SnCl2 (P-3m1) by LDA => bulk elastic modulus 23 GPa [measured: SnCl2 (Pnma): bulk modulus = 31 GPa]
YScN2 (P4/mmm) by PBEsol => bulk elastic modulus 186 GPa
ordered Mg2Sn0.5Si0.5O4 (P3m1) by PBEsol => bulk elastic modulus 109 GPa
infinite-layer CaCuO2 by r2SCAN => bulk elastic modulus 137 GPa [measured: bulk modulus = 96 GPa]
fcc CrH2 by PBE (remark: not the ground state) => bulk elastic modulus 172 GPa
alpha-Cr by rev-vdW-DF2 (remark: doubtful) => bulk elastic modulus 275 GPa [measured: bulk modulus = 160 GPa (bcc)]
ordered In0.5Al0.5P (P-4m2), fixed GaAlP2 cell by MACE-MPA-0+D3(BJ) (machine-learned potential) => bulk elastic modulus 125 GPa
ordered HfS1.25Te0.25Se0.5 (Cm) by PET-MAD-S 1.6 (machine-learned potential) => bulk elastic modulus 45 GPa
HfSnSi2O8 (Immm) by MACE-MPA-0 (machine-learned potential) => bulk elastic modulus 226 GPa
Cu (Fm-3m) by EAM (force field) => bulk elastic modulus 138 GPa [measured: bulk modulus = 140 GPa (cold-drawn)]
Y2Sc2AlN5 (R3m) by PET-OMAD-S (machine-learned potential) => bulk elastic modulus 188 GPa
ordered Ba0.5Ca0.5HfO3 (Pmm2) by MACE-MPA-0 (machine-learned potential) => bulk elastic modulus 144 GPa